{"formula": "tellurium-I", "experimental value": "highest zone-centre phonon 141.2 cm⁻¹ (powder, Raman)", "xc": "PET-OMAD-S (machine-learned potential)", "remark": "without LO-TO splitting", "maximum zone-center phonon frequency (no LO-TO splitting) [cm-1]": 129}
{"formula": "ZrTi₆N₇ (zirconium titanium nitride)", "sg": "C2/m, monoclinic", "xc": "GFN1-xTB (tight binding)", "remark": "without LO-TO splitting", "maximum zone-center phonon frequency (no LO-TO splitting) [cm-1]": 477}
{"formula": "SnPt₂S₆ (tin platinum sulfide)", "sg": "P3̄1m, trigonal", "case": "+1% isotropic strain within the (0001) plane", "xc": "PBE+D3(BJ)", "remark": "without LO-TO splitting", "maximum zone-center phonon frequency (no LO-TO splitting) [cm-1]": 328}
{"formula": "cobalt chloride", "case": "2D form", "xc": "DFT (PBEsol)", "remark": "without LO-TO splitting", "maximum zone-center phonon frequency (no LO-TO splitting) [cm-1]": 265}
{"formula": "c-zirconia", "experimental value": "ZrO2 (monoclinic, P21/c): highest zone-centre phonon 757 cm⁻¹ (highest Raman-active mode, Raman spectroscopy)", "xc": "DFT (PBEsol)", "remark": "without LO-TO splitting", "maximum zone-center phonon frequency (no LO-TO splitting) [cm-1]": 566}
{"formula": "ordered W₀.₂₅Mo₀.₇₅S₂", "sg": "Pmm2, orthorhombic", "xc": "GFN1-xTB (tight binding)", "remark": "doubtful: it relaxed to a cell whose proportions differ from the given one's by over 8%; without LO-TO splitting", "maximum zone-center phonon frequency (no LO-TO splitting) [cm-1]": 429}
{"formula": "B1 lead sulfide", "case": "+2.4% uniaxial deformation along [001], cell otherwise fixed", "experimental value": "unstrained PbS (Fm-3m): highest zone-centre phonon 65.04 cm⁻¹ (300 K, zone-centre TO phonon)", "xc": "PET-OMat-S (machine-learned potential)", "remark": "without LO-TO splitting", "maximum zone-center phonon frequency (no LO-TO splitting) [cm-1]": 35}
{"formula": "intermetallic RhCo₂Ni", "sg": "Pmm2, orthorhombic", "xc": "PET-OMat-S (machine-learned potential)", "remark": "without LO-TO splitting", "maximum zone-center phonon frequency (no LO-TO splitting) [cm-1]": 272}
{"formula": "HfTiSe4", "sg": "P-4m2", "xc": "DFT (PBE)", "remark": "without LO-TO splitting", "maximum zone-center phonon frequency (no LO-TO splitting) [cm-1]": 227}
{"formula": "ordered PbZr₀.₅Ti₀.₅O₃", "sg": "P4/mmm, tetragonal", "xc": "SevenNet-0 (machine-learned potential)", "remark": "without LO-TO splitting", "maximum zone-center phonon frequency (no LO-TO splitting) [cm-1]": 713}
{"formula": "Zn3SSeTe", "sg": "Imm2", "xc": "Stillinger-Weber (force field)", "remark": "without LO-TO splitting", "maximum zone-center phonon frequency (no LO-TO splitting) [cm-1]": 426}
{"formula": "Na₂Be₂O₃ (sodium beryllium oxide)", "sg": "P2₁/c, monoclinic", "case": "[001]–[010] shear strain: +3.38%", "xc": "CHGNet 0.3.0 (machine-learned potential)", "remark": "without LO-TO splitting", "maximum zone-center phonon frequency (no LO-TO splitting) [cm-1]": 840}
{"formula": "rock-salt RbCl", "sg": "Fm-3m", "case": "at 0.5 GPa", "experimental value": "RbCl (Fm-3m): highest zone-centre phonon 118 cm⁻¹ (film, far-infrared transmission)", "xc": "r2SCAN meta-GGA", "remark": "without LO-TO splitting", "maximum zone-center phonon frequency (no LO-TO splitting) [cm-1]": 127}
{"formula": "HfZrO4", "sg": "C2/m", "xc": "PET-OMat-S (machine-learned potential)", "remark": "without LO-TO splitting", "maximum zone-center phonon frequency (no LO-TO splitting) [cm-1]": 753}
{"formula": "AlB₂N₃", "sg": "P6₃/mcm, hexagonal", "xc": "rev-vdW-DF2", "remark": "without LO-TO splitting", "maximum zone-center phonon frequency (no LO-TO splitting) [cm-1]": 1188}
{"formula": "intermetallic PdFe", "sg": "Pm3̄m, cubic", "case": "using the CoFe cell parameters", "xc": "EAM (force field)", "remark": "without LO-TO splitting", "maximum zone-center phonon frequency (no LO-TO splitting) [cm-1]": 313}